DFT results

tetragonal SrCu2SiAs (#107) by r²SCAN → calculated E_g 0.00 eV
tetragonal BeCdGe2P4 (#82) by r²SCAN → calculated E_g 1.25 eV
tetragonal PdPtNi2GeSi (#99), -1.6% [110] uniaxial strain by SG4 → cell volume per atom 12.8 Å³/atom
rhombohedral ordered Ga0.25Al0.75As0.25Sb0.75 (#160), -1.5% [1-100] uniaxial strain by r²SCAN (remark: without LO-TO splitting) → maximum zone-center phonon frequency (no LO-TO splitting) 359 cm-1
rhombohedral MgCN2 (#166), +0.5% [0001] uniaxial strain by HSE → lattice parameter along the a axis 3.265 angstrom, lattice constant c 14.17 angstrom, mass density 2.449 g cm⁻³, average nearest-neighbor distance 1.467 angstrom, distance from carbon to the closest atom in its first coordination shell 1.222 angstrom, maximum distance from C to its first-shell neighbors 1.222 angstrom [lab value: unstrained MgCN2 (R-3m): a = 3.273, c = 14.128 Å (powder X-ray diffraction)]
rhombohedral NaLi2BiBr6 (#148), ε_biax = +2.25% in the (0001) plane by GGA-PBEsol → strain energy per atom 3.265 meV atom⁻¹, average of the two in-plane principal stresses (tension taken as positive) 0.778 GPa
tetragonal NbRuPt2 (#123) by HISS+SOC → cell volume per atom 14.8 Å³/atom
monoclinic ZnCdSn3O8 (#8) by MACE-MPA-0 (machine-learned potential) → VRH shear modulus G 30.30 GPa, modulus of elasticity (Hill average) 83.45 GPa, maximum phonon frequency at Γ (simulation cell) 618.4 cm-1, Hill-averaged Poisson ratio 0.377, polycrystalline longitudinal sound velocity 4.964 km s⁻¹, polycrystalline shear wave velocity 2.206 km s⁻¹
YAuSSe (Cmm2) by evGW0@PBEsol → calculated direct band gap 1.059 eV
Mg5CdTe6 (Pm) by r²SCAN → calculated E_g 2.54 eV
monoclinic Sc2Ti2O7 (#12) by r²SCAN → formation enthalpy -3.60 eV per atom
LaAuN (P4/nmm) by r²SCAN → ρλ figure of merit for c-axis transport 17.50 10⁻¹⁶ Ω m²
WNi6Zn (P4/mmm), +2% biaxial strain in the (001) plane, other dimensions held by PET-OMat-S (machine-learned potential) → strain energy per atom 11.98 meV atom⁻¹, average of the two in-plane principal stresses (tension taken as positive) 7.877 GPa
orthorhombic RbSc2Cl7 (#65) by GGA-PBEsol (remark: doubtful) → harmonic mean of the directional hole effective masses 2.028 m_e
hexagonal CsZnSb (#187) by GGA-PBEsol → formation enthalpy -0.37 eV per atom
hexagonal Ru2Pt (#187) by HSE → formation enthalpy 0.07 eV per atom